[PBEsol] M'-type yttrium tantalate, neutral point defect V_Y, 24-site supercell: calculated width of the largest electronic gap close to EF = 3.250 eV, calculated highest occupied to lowest unoccupied eigenvalue gap = 0.000 eV; vs measured: YTaO4 (P2/c): optical gap = 5.1 eV (at an unstated temperature, from absorption and luminescence, on a powder)
[PBEsol] rhombohedral Sn4S6TeSe (R3m, No. 160): ρ_calc = 4.884 g/cm³, ⟨dNN⟩ = 2.616 Å, a = 7.595 Å, lattice parameter c = 17.84 Å, average distance between Se and its 3 nearest neighbours = 2.710 Å, average distance between Te and its 3 nearest neighbours = 2.881 Å
[PBEsol] Li2MnF6 (P42/mnm), neutral F vacancy (site 2 of 2), 36-atom cell (remark: doubtful): highest spin moment of any atom = 3.574 Bohr magnetons
[PBEsol] trigonal NbTaVC3 (P3m1, No. 156): D(E) averaged from about 0.4 eV below to about 0.4 eV above EF = 0.427 states/eV per atom
[HSE06@PBE] trigonal Zn2Cd4S3Se3 (P3m1, No. 156), neutral point defect V_Se (next to 4 Cd), 36-site supercell: calculated width of the largest electronic gap close to EF = 1.694 eV, calculated highest occupied to lowest unoccupied eigenvalue gap = 1.694 eV
[MACE-MPA-0 (machine-learned potential)] monoclinic Nb5TaAs3P3 (Cm, No. 8): Voigt–Reuss–Hill shear modulus = 105.0 GPa, modulus of elasticity (Hill average) = 267.9 GPa, VRH Poisson's ratio = 0.276
[PBEsol] monoclinic ZrHf3O8 (P2/m, No. 10), neutral point defect Li_i, 24-site supercell: displacement d_max of the most displaced host atom = 0.302 Å
[r2SCAN] trigonal SnSi7C4Ge4 (P3m1, No. 156), point defect Ga_Si (site 4 of 7), with 14.3% gallium: D(E) averaged from about 0.4 eV below to about 0.4 eV above EF = 0.116 states/eV per atom
[PET-MAD-S 1.6 (machine-learned potential)] In3Ga2AlN6 (P3m1): ΔHf = -0.46 eV per atom
[HSE06@PBE] chalcopyrite silver gallium selenide (1 1 0) surface, d_slab = 8.6 Å: electron affinity = 4.20 eV
[SevenNet-l3i5 (machine-learned potential)] cubic Ti3HfN4 (Pm-3m, No. 221): bulk modulus = 274 GPa
[SevenNet-0 (machine-learned potential)] tetragonal BiPtHf (I4mm, No. 107): softest optical mode frequency at q = 0 (negative if unstable) = 55.75 cm^-1
[PBE] orthorhombic Sn2NiCu5 (Pmm2, No. 25), neutral point defect V_Cu (site 2 of 3), 32-atom supercell, elemental reference states: energy of formation = 0.46 eV
[PBEsol] orthorhombic Ge2Si (Imma, No. 74), point defect As_Ge (next to 4 Ge), substituted fraction x = 1/20 (remark: doubtful): substitution energy E_sub = 0.52 eV
[PBEsol] PtFe, (110) film, about 8 Å thick, with Ru for the outermost Fe: D(E) averaged from about 0.2 eV below to about 0.2 eV above EF = 1.473 states/eV per atom, spin polarisation in the vicinity of the Fermi level = 16.10 %, highest spin moment of any atom = 2.747 Bohr magnetons
[PBEsol] monoclinic Cd3ZnS4 (Cm, No. 8), neutral point defect Zn_Cd (site 1 of 3), 32-atom supercell, elemental reference states: energy of formation = -0.33 eV
[HSE06] monoclinic SnAu2S3 (Cc, No. 9): calculated width of the largest electronic gap close to EF = 2.175 eV, calculated highest occupied to lowest unoccupied eigenvalue gap = 2.175 eV
[SCAN] tetragonal InMgAg4La2 (P4/mmm, No. 123): D(E) averaged from about 0.4 eV below to about 0.4 eV above EF = 0.575 states/eV per atom
[MACE-MPA-0 (machine-learned potential)] monoclinic scandium oxide (C2/m, No. 12): cell volume per atom = 12.4 Å³/atom; vs measured: Sc2O3 (Ia-3): volume = 11.92 Å³/atom (diffraction)
[PBE+D3(BJ)] InGa5Se6 (Cm): CBM effective mass = 0.10 m_0
[PBE] fcc strontium: bulk modulus = 12 GPa; vs measured: bulk modulus = 11.83 GPa (isothermal, piston-cylinder compression)
[PBE] rhombohedral potassium metaantimonate (11-20) surface (R-3, No. 148), d_slab = 11.0 Å: ⟨dNN⟩ = 2.121 Å, film thickness (nucleus to nucleus) = 10.86 Å, minimum distance between any two atoms = 1.875 Å
[PBEsol] cubic tungsten trioxide, neutral point defect V_W, 32-site supercell: net μ_spin per cell = 6.001 Bohr magnetons, highest spin moment of any atom = 0.700 Bohr magnetons
[PBE] ZrTi2N3 (Immm), (010) surface, 8.7 Å film: D(E) averaged from about 0.2 eV below to about 0.2 eV above EF = 0.477 states/eV per atom